{"compound": "La2RhCo3As4", "space_group": "C222", "system": "Bi substituting for As (site 1 of 3), 1 in 12", "method": "SCAN+rVV10", "remark": "doubtful", "density of electronic states g(E) within roughly 0.4 eV on either side of the Fermi level [states/eV per atom]": 0.586, "spin polarisation near the Fermi level [%]": -1.87, "total magnetic moment per cell [μB]": 3.549, "largest single-site spin moment (m_max) [μB]": 1.480}
{"compound": "SrTa4O11", "space_group": "P6322", "system": "Au_Ta (site 1 of 2), on 1 of 8 sublattice sites", "method": "MACE-MPA-0+D3(BJ) (machine-learned potential)", "substitution energy [eV]": 12.18}
{"compound": "Ba5Sb4", "space_group": "Cmce", "system": "(001) slab, thickness t = 4.5 Å", "method": "HSE06 hybrid DFT", "ionisation energy [eV]": 2.90}
{"compound": "Ca2MgAu3Al4", "space_group": "C222", "method": "vdW-DF-cx", "density of electronic states g(E) within roughly 0.4 eV on either side of the Fermi level [states/eV per atom]": 0.496}
{"compound": "NiAuIn2", "space_group": "P-3m1", "method": "GGA-PBEsol", "cell volume per atom [Å³ per atom]": 19.3}
{"compound": "LiCrBr4", "space_group": "P2/m", "system": "2D sheet, 3-layer stack", "method": "HISS", "conduction band minimum below the vacuum level [eV]": 4.95}
{"compound": "ThPbI6", "space_group": "P-31c", "method": "MS1", "remark": "doubtful: it includes the strain energy of another functional's geometry", "ΔE_f [eV per atom]": -1.09}
{"compound": "Ba2CrO3F", "space_group": "P4/nmm", "system": "(100) slab, thickness t = 3.9 Å", "method": "r²SCAN+rVV10", "largest single-site spin moment (m_max) [μB]": 2.389}
{"compound": "barium indium oxide (Ba2In2O5)", "space_group": "Ima2", "system": "Tl_In (4-fold site), Tl doping level: 12.5%", "method": "GGA-PBEsol", "calculated widest DOS gap near the Fermi level E_F [eV]": 0.779, "calculated energy gap between occupied and unoccupied states [eV]": 0.779, "experiment": "Ba2In2O5 (Ima2): optical gap = 2.94 eV (at an unstated temperature, by diffuse reflectance spectroscopy, on a polycrystal)"}
{"compound": "In5NP2As2", "space_group": "Cm", "system": "neutral In interstitial, 30-atom cell, from the pure elements", "method": "SOGGA11", "remark": "doubtful: it includes the strain energy of another functional's geometry", "ΔE_f [eV]": 1.91}
{"compound": "KSrSb", "space_group": "P63/mmc", "system": "Ca_K, on 1 of 16 sublattice sites", "method": "HSE06 hybrid DFT", "remark": "doubtful", "substitution energy [eV]": 0.63}
{"compound": "Mn3Co4Ni5", "space_group": "Amm2", "method": "GGA-PBEsol", "density of electronic states g(E) within roughly 0.4 eV on either side of the Fermi level [states/eV per atom]": 1.401, "spin polarisation near the Fermi level [%]": 29.90, "largest single-site spin moment (m_max) [μB]": 2.513}
{"compound": "TiVO4", "space_group": "Pmc21", "system": "(110) slab, thickness t = 10.4 Å", "method": "GGA-PBEsol", "surface formation energy [J/m^2]": 0.44}
{"compound": "Ti4SiBi2", "system": "(101) thin film, film thickness ~9 Å, plane indexed on the ordered lattice, Sc replacing the outermost Ti atoms", "method": "r2SCAN meta-GGA", "remark": "doubtful", "work function φ [eV]": 3.43}
{"compound": "MgWRh6", "space_group": "P4/mmm", "system": "neutral C_i, 32-site supercell, all Δμ = 0 relative to the elemental phases", "method": "r2SCAN meta-GGA", "ΔE_f [eV]": -0.28}
{"compound": "Y6AsN2S2", "space_group": "C2/m", "system": "(110) slab, thickness t = 15.9 Å", "method": "HSE06 hybrid DFT", "remark": "doubtful: it includes the strain energy of another functional's geometry", "surface formation energy [J/m^2]": 1.05}
{"compound": "KLiO", "space_group": "Cmce", "method": "GGA-PBEsol", "ΔE_f [eV per atom]": -1.45}
{"compound": "wolframite indium orthoniobate", "system": "Ag_In, on 1 of 4 sublattice sites", "method": "HSE06 hybrid DFT", "calculated widest DOS gap near the Fermi level E_F [eV]": 2.424, "calculated energy gap between occupied and unoccupied states [eV]": 1.577, "total magnetic moment per cell [μB]": 2, "largest single-site spin moment (m_max) [μB]": 0.853}
{"compound": "ordered Hf0.5Zr2.5AuN", "space_group": "I4/mmm", "method": "MS2", "remark": "doubtful: it includes the strain energy of another functional's geometry", "ΔE_f [eV per atom]": -1.05}
{"compound": "TiV5Mn4", "space_group": "P4/mmm", "method": "GGA-PBEsol", "remark": "without LO-TO splitting", "highest optical phonon frequency at Γ [cm-1]": 376}
{"compound": "TaSn2PtSe8", "space_group": "Pm", "method": "r²SCAN+D3(BJ)", "cell volume per atom [Å³ per atom]": 24.8}
{"compound": "ordered In0.5Al0.5Se", "space_group": "C2/c", "method": "r²SCAN+rVV10", "conduction-band effective mass [mₑ]": 0.23}
{"compound": "ScAlGe", "space_group": "Cmcm", "system": "(100) slab, thickness t = 5.9 Å", "method": "GGA-PBEsol", "work function φ [eV]": 3.95}
{"compound": "Cd2SnS2Se", "space_group": "P3m1", "system": "As substituting for Se, 1 in 4", "method": "PET-MAD-S 1.6 (machine-learned potential)", "substitution energy [eV]": 1.24}
{"compound": "BeHg2Te3", "space_group": "Cmc21", "system": "(100) surface, 19.6 Å film", "method": "DFT-LDA", "remark": "doubtful: it includes the strain energy of another functional's geometry", "surface formation energy [J/m^2]": 0.30}
{"compound": "Fe3Pt2Ni", "space_group": "C2/m", "method": "GGA-PBEsol", "longitudinal wave velocity of the polycrystalline aggregate [km s⁻¹]": 5.092, "S-wave velocity of the polycrystalline material [km s⁻¹]": 2.624, "Debye temperature derived from elastic moduli [K]": 374.8}
{"compound": "Zr3Pt2AuAl3", "space_group": "P-62m", "method": "GGA-PBEsol", "K_0 [GPa]": 158}
{"compound": "Mg3HfCo8", "space_group": "P3m1", "method": "r2SCAN meta-GGA", "lattice constant a [Å]": 4.827, "lattice constant c [Å]": 7.893}
{"compound": "ordered Mg0.8Zn0.2In", "space_group": "P-1", "method": "GGA-PBEsol", "K_0 [GPa]": 46}
{"compound": "YPt2In", "space_group": "P21/m", "system": "(010) slab, thickness t = 8.7 Å", "method": "r2SCAN meta-GGA", "density of electronic states g(E) within roughly 0.2 eV on either side of the Fermi level [states/eV per atom]": 0.417}
{"compound": "Ca3AuIn3Ge2", "space_group": "P31m", "system": "neutral H_i, 27-site supercell, all Δμ = 0 relative to the elemental phases", "method": "r2SCAN meta-GGA", "ΔE_f [eV]": 0.51}
{"compound": "Cs2PbCl2At2", "space_group": "I4/mmm", "method": "PET-MAD-S 1.6 (machine-learned potential)", "ΔE_f [eV per atom]": -1.63}